First-principles data

crystal; space group; functional; formation energy per atom [eV per atom]; measured
monoclinic Sn2Si2GeC3; Cm; GGA-PBE; 0.56; -
hexagonal HfS2; P63mc; PBE+D3(BJ); -1.70; -
Cr2SeTe; P4mm; rev-vdW-DF2; -0.11; -
α-quartz GeO2; -; r²SCAN; -1.76; formation enthalpy = -550 kJ/mol (298 K, thermochemical tables)
monoclinic IrMnBr6; C2/c; vdW-DF-cx; -0.80; -
cubic Ag2O; Pn-3m; GGA-PBE; -0.09; formation enthalpy = -31 kJ/mol (298 K, Kubaschewski thermochemical tables)
monoclinic ordered PbS0.25Se0.25Te0.5; C2/m; PET-OMAD-S (machine-learned potential); -0.45; -
monoclinic Zn2Cu5; C2/m; PET-OMat-S (machine-learned potential); -0.05; -